Crystal	Space group	System	experiment	Method	Remark	Result
rhombohedral zinc silicon nitride	R3m	uniaxial strain ε = -2.25% along [11-20]	-	DFT-PBEsol	-	E_strain 4.534 meV per atom; uniaxial stress (tension positive) -6.151 GPa
HfZrSn2S8 (hafnium zirconium tin sulfide)	-	2D slab	-	WC	-	CBM depth below vacuum 5.43 eV
monoclinic HfWO4 (hafnium tungsten oxide)	Pc	uniaxial strain ε = +2% along [001]	-	DFT-PBE	-	V/N 11.0 Å3/atom
Li5HfNAs2	P4/mmm	-	-	DFT-PBEsol	without LO-TO splitting	highest Γ-point phonon frequency 614 1/cm
CdInAlS4 (cadmium indium aluminum sulfide)	-	2D slab	-	PBE+D3(BJ)	doubtful	ionization energy 5.30 eV
AlCl3	Cmcm	-	AlCl3 (C2/m): density 2.44 g/cm³ (given as relative density)	DFT-PBE	-	density 2.260 g/cc; ⟨dNN⟩ 2.352 Å; lattice parameter a 8.815 Å; b lattice parameter 14.94 Å; cell parameter along the c axis 8.929 Å; average distance from the Cl site to its 2 nearest neighbors 2.355 Å
rhombohedral Cd1 O6 Se2 Tl2	R-3m	with the lattice vectors of K2CdSe2O6	-	PW91	-	hole effective mass (harmonic mean over directions) 1.488 m_e
CuAu-ordered Ga0.5Al0.5As	P-4m2	-	-	SevenNet-l3i5 (machine-learned potential)	-	lowest zone-centre optic mode frequency (negative when imaginary) 94.15 1/cm
trigonal I1 Nb1 Sb1	P3m1	-	-	DFT-r2SCAN	doubtful: it includes the strain energy of another functional's geometry	heat of formation -0.10 eV/atom
rhombohedral iron palladium	R-3m	-	FePd (disordered fcc, Fm-3m): saturation moment per atom 1.5 μB (298 K, atomically disordered)	SCAN	-	net spin moment 1.68 μB per atom
HfPtS4	P3m1	-	-	r2SCAN+D3(BJ)	-	elastic tensor component C33 35.93 GPa; elastic tensor component C44 9.54 GPa; polycrystalline Poisson's ratio ν (Hill average) 0.247
tetragonal MnFePtCo intermetallic	P4mm	uniaxial strain ε = -3% along [001]	-	DFT-PBEsol	doubtful	spin polarisation in the vicinity of the Fermi level -49.32 %
tetragonal CsKSn2Cl6 (cesium potassium tin chloride)	P4/mmm	-	-	DFT-PBE	-	calculated smallest valence-to-conduction band gap at the same k-point 0.645 eV
tetragonal InGaAl2Sb4 (indium gallium aluminum antimonide)	P-4m2	uniaxial strain ε = +2% along [110]	-	PBE+D3(BJ)	doubtful: the gap is so narrow that the bands may be inverted	me* 0.02 m_e
InGaCuO4	R3m	-0.75% uniaxial strain along [11-20]	-	r2SCAN+D4	-	net spin moment 0.14 μB per atom
ZrTi3Si2Ge2	Pmm2	-	-	WC	-	DOS near EF (about ±0.2 eV) 0.510 states/eV per atom
orthorhombic Fe2Co3Ni3 intermetallic	Pmmm	-	-	DFT-PBEsol	-	heat of formation -0.04 eV/atom
HgZnS2	P3m1	+2.25% shear strain between [1-100] and [11-20]	-	DFT-PBEsol	-	⟨dNN⟩ 2.393 Å; shortest S–X distance (X in the first shell) 2.305 Å; longest S bond length in the first coordination shell 2.524 Å
rock-salt titanium nitride	Fm-3m	-	volume 9.49 Å³/atom (diffraction)	DFT-PBEsol	-	V/N 9.3 Å3/atom
tetragonal strontium aluminum niobate	P4/mmm	-	-	DFT-PBE	-	elastic tensor component C33 258.4 GPa; elastic tensor component C44 106.1 GPa
MoReTe4 (molybdenum rhenium telluride)	-	2D slab	-	revPBE	-	DOS near EF (about ±0.2 eV) 0.357 states/eV per atom
FeB-type thorium monosilicide	-	-	formation enthalpy -126 kJ/mol (298 K)	optB88-vdW	doubtful: it includes the strain energy of another functional's geometry	heat of formation -0.65 eV/atom
rhombohedral MgBi2TiO6 (magnesium bismuth titanium oxide)	R3	biaxially strained by +1.6% in the (0001) plane	-	HSEsol	doubtful: the step to a band edge, which was taken from another method's bands, may not hold here	calculated band gap 3.75 eV
orthorhombic ZrIrSi2 (zirconium iridium silicide)	Pmc2_1	-	-	DFT (LDA)	doubtful: the average over energy may be far from the value at the Fermi level itself, and can even change the other way	DOS near EF (about ±0.2 eV) 0.489 states/eV per atom
InGaAlP3	Cm	-	-	PBE0@PBE	-	calculated band gap 2.85 eV
rhombohedral carbon	R-3m	biaxially strained by -2% in the (0001) plane	unstrained C (Fd-3m): volume 5.67 Å³/atom (303 K, diffraction)	rev-vdW-DF2	-	V/N 8.5 Å3/atom
cubic lanthanum arsenide	F-43m	-	-	DFT-PBE	-	polycrystalline shear modulus in the Voigt-Reuss-Hill approximation 3.96 GPa; modulus of elasticity (Hill average) 11.53 GPa; energy relative to the rock-salt phase 487.4 meV per atom
tetragonal YRu2P2 (yttrium ruthenium phosphide)	I4/mmm	-	-	DFT-PBEsol	-	lowest zone-centre optic mode frequency (negative when imaginary) 114.7 1/cm
monoclinic TiTa2NbC4 (titanium tantalum niobium carbide)	P2/m	-	-	DFT-PBE	doubtful: it includes the strain energy of another functional's geometry	heat of formation -0.78 eV/atom
Ba3Mg2Zr3Sb10	Amm2	-	-	DFT (LDA)	doubtful: it includes the strain energy of another functional's geometry	heat of formation -0.50 eV/atom
cubic MnCu3 intermetallic	Pm-3m	-	-	DFT-PBE	not the ground state	DOS near EF (about ±0.2 eV) 0.670 states/eV per atom; spin polarisation in the vicinity of the Fermi level -59.16 %; polycrystalline shear modulus in the Voigt-Reuss-Hill approximation 47.35 GPa; modulus of elasticity (Hill average) 125.9 GPa; elastic tensor component C11 153.2 GPa; elastic tensor component C12 107.8 GPa
monoclinic scandium aluminate	C2/c	-	-	DFT-PBEsol	without LO-TO splitting	highest Γ-point phonon frequency 754 1/cm